HfGeO4 (space group Cmmm) by SevenNet-0+D3(BJ) (machine-learned potential) -> bulk modulus K 215 GPa; vs measured: HfGeO4 (I41/a): bulk modulus = 242 GPa (high-pressure angle-dispersive powder X-ray diffraction)
Ti$_{4}$N$_{2}$O$_{5}$ (space group I4cm) by PBEsol -> bulk modulus K 234 GPa
Sc$_{2}$HfIn (space group P4/mmm) by PBEsol -> bulk modulus K 80 GPa
TiWS$_{2}$Se$_{2}$ (space group P-3m1) by rVV10 -> bulk modulus K 50 GPa
LaPdCuZn (space group R3m) by HSE06 -> bulk modulus K 73 GPa
InAl3As2Bi2 (space group P3m1) by PET-MAD-S 1.6 (machine-learned potential) -> bulk modulus K 52 GPa
HfTa2Fe3 (space group P4/mmm), on the lattice of NbTa2Fe3 by r2SCAN -> bulk modulus K 206 GPa
Ta$_{3}$Pd (space group Cmmm), at a pressure of 8 GPa by PET-OMat-S (machine-learned potential) -> bulk modulus K 224 GPa